First-principles data

tetragonal Zn2BeMoN4 (I-4, no. 82); DFT-HSE06; theoretical energy gap 2.98 eV
double perovskite Ba2CaTeO6; DD-r2SCANH with spin-orbit coupling; theoretical energy gap 7.09 eV
Y2Ti2O5S2 (I4/mmm); DFT-HSE06; theoretical energy gap 1.98 eV [experiment: band gap = 1.9 eV (Ruddlesden-Popper type layered perovskite, tetragonal, powder, UV-vis diffuse reflectance spectroscopy)]
rhombohedral TlF3 (R-3c, no. 167); DFT-HSE06; theoretical energy gap 3.52 eV
MoRuAs2 (Pmn21); DFT-HSE06; theoretical energy gap 0.00 eV
tetragonal CsClF2 (I4/mcm, no. 140); DFT-HSE06; theoretical energy gap 5.38 eV
Ni4CrCl10 (C2/m); r2SCAN+U+rVV10; theoretical energy gap 1.30 eV
rhombohedral Li2SrCaH6 (R32, no. 155); DFT-HSE06; theoretical energy gap 3.01 eV
tetragonal Tl3CoCl5 (I4/mcm, no. 140); r2SCAN+U; theoretical energy gap 2.98 eV
TlFe(PO4)2 (C2/m); r2SCAN+U; theoretical energy gap 2.32 eV
trigonal CoIr2Pd2 (P-3m1, no. 164); DFT-r2SCAN; theoretical energy gap 0.00 eV
monoclinic InHf2NbO8 (P2, no. 3); r2SCANh; theoretical energy gap 4.65 eV
K2PbCl6 (Fm-3m); DD-r2SCANH with spin-orbit coupling; theoretical energy gap 4.03 eV
orthorhombic ScTiBeSi2 (Cmcm, no. 63); DFT-r2SCAN; theoretical energy gap 0.00 eV
tetragonal CaIF (P4/nmm, no. 129); DFT-HSE06; theoretical energy gap 5.24 eV
Y2Hf3Os3Ir2 (P4mm); DFT-PBE; theoretical energy gap 0.00 eV
monoclinic Li2GeAs2 (C2/c, no. 15); DFT-HSE06; theoretical energy gap 0.31 eV
orthorhombic Ni6SnSb (Pmm2, no. 25); DFT-r2SCAN; theoretical energy gap 0.00 eV
orthorhombic BaNiS2 (I2_12_12_1, no. 24); DFT-r2SCAN; theoretical energy gap 0.43 eV
tetragonal LiGeBO4 (I-4, no. 82); r2SCAN+rVV10; theoretical energy gap 5.49 eV
tetragonal Sr3CuO2F4 (P4/mmm, no. 123); DFT-r2SCAN; theoretical energy gap 0.18 eV
Fr2ZrAs2 (Cmc21); DFT-HSE06; theoretical energy gap 0.58 eV
cubic perovskite CsSrCl3; DD-r2SCANH with spin-orbit coupling; theoretical energy gap 8.54 eV
rhombohedral Lu17Al15O48 (R-3, no. 148); DFT-HSE06; theoretical energy gap 6.01 eV